DFT results

Formula, Symmetry, System, Functional, Result, experiment
Zn3As2, P4_2/nmc, on the lattice of Zn3P2, DFT-PBE, calculated energy band gap 0.00 eV, unstrained Zn3As2 (I41/acd): band gap 1.0 eV
Al4NPAs2, Cm, -, GFN1-xTB (tight binding), bulk elastic modulus 67 GPa, -
H2CdO2, -, "sheet, -2% biaxial strain in its plane", HSE06@PBE, calculated Eg^dir 3.830 eV, -
CrMnPSb, P3m1, -, DFT-PBEsol, D_calc 6.898 g/cm^3; average nearest-neighbor distance 2.426 Å; length of lattice vector a 3.444 Å; lattice constant c 6.085 Å; mean distance d_avg of the 6 nearest atoms from the Sb site 2.669 Å, -